DFT (PBEsol) run on PdCoSi4 (space group R-3m) finished: N(E) within ~0.4 eV of EF = 0.231 states/eV per atom
HSE06 hybrid DFT run on SrCaIr2O6 (space group C2/m) finished: magnetic moment per atom = 0.20 Bohr magnetons per atom
DFT (PBEsol) run on ZrCrSi4C6 (space group Pmm2), -2% uniaxial strain along [001] finished: magnetic moment per atom = 0.06 Bohr magnetons per atom
HSE06 hybrid DFT run on Al3B3Sb4As2 (space group P3m1), -1.6% biaxial strain in the (0001) plane finished: theoretical band gap = 0.00 eV
r²SCAN+D3(BJ) run on HgTe (mercury(II) telluride) (space group Pnma) finished: B0 = 21 GPa; vs measured: HgTe (F-43m): bulk modulus = 47.59 GPa
SevenNet-l3i5 (machine-learned potential) run on SnZnGe2O6 (space group R3), R3 order with 42% unlike pairs finished: volume per atom = 15.2 Å³/atom
GFN1-xTB (tight binding) run on In4BPAs4 (space group Imm2) finished: lowest ω_opt(Γ) (< 0 if imaginary) = -127.0 cm^-1
DFT (PBEsol) run on MnCo3Pt2Ni2 (space group P-4m2), at 4 GPa finished: magnetic moment per atom = 1.28 Bohr magnetons per atom
M05-2X run on La2PbI2 (space group R-3m), +1% biaxial strain in the (001) plane finished: theoretical band gap = 2.81 eV
HSE06+BSE run on rhombohedral Lu6UO12 (remark: doubtful) finished: binding energy of the first direct exciton = 1.003 eV, n_BSE(589 nm) = 2.045
DFT (PBEsol) run on Cd8SeS3Te4 (space group Pm), at 1 GPa finished: volume per atom = 29.1 Å³/atom
r2SCAN meta-GGA run on Pb7S5Se2 (space group C2/m), +3% biaxial strain in the (001) plane, other dimensions held finished: strain energy = 18.50 meV per atom, average in-plane stress (σxx + σyy)/2 (tensile > 0) = 3.366 GPa
r2SCAN meta-GGA run on Sr2Cu3O5 (space group Cmmm) finished: cell parameter a = 3.915 Å, lattice parameter b = 19.33 Å, cell length c = 3.473 Å, mass density = 5.634 g/cm^3, avg. NN distance rNN = 2.047 Å, shortest Sr nearest-neighbour distance = 2.615 Å; vs measured: a = 3.929 Å (290 K, powder X-ray diffraction, on the paper's own axes)
B1WC run on LiSb3O4F2 (space group Amm2) finished: theoretical band gap = 3.57 eV
WC run on In4NPBi2 (space group P3m1), at 2 GPa (remark: doubtful) finished: N(E) within ~0.2 eV of EF = 0.443 states/eV per atom
SCAN run on LiAlSe2 (lithium aluminum diselenide) (space group Fdd2) finished: volume per atom = 23.0 Å³/atom
DFT (PBEsol) run on fluorite calcium difluoride finished: direction-averaged hole mass mh (harmonic mean) = 2.045 mₑ
HSE06 hybrid DFT run on Hf6NO (space group R-3) finished: volume per atom = 17.4 Å³/atom
r²SCANh run on Hf2ZrTiO8 (space group P-42m) finished: theoretical smallest direct gap = 4.840 eV
PET-OMAD-S+D3(BJ) (machine-learned potential) run on In7P2As4Sb (space group R3m), at 2 GPa finished: volume per atom = 26.5 Å³/atom
HSE06 hybrid DFT run on MgHfNi4 (space group F-43m) finished: N(E) within ~0.2 eV of EF = 0.501 states/eV per atom, Hill shear modulus = 70.39 GPa, Hill Young's modulus EH = 184.9 GPa, C11 = 236.1 GPa, C12 = 130.0 GPa, C44 = 85.10 GPa
PET-OMat-S (machine-learned potential) run on Cs2Pt4SeS5 (space group Cm) (remark: without LO-TO splitting) finished: ω_max(Γ) = 338 cm^-1
HSE06 hybrid DFT run on MgGeP2 (space group I-42d), at 6 GPa finished: relative volume variation = -6.920 %
rVV10 run on TiVHf2S8 (space group P-3m1) finished: magnetic moment per atom = 0.08 Bohr magnetons per atom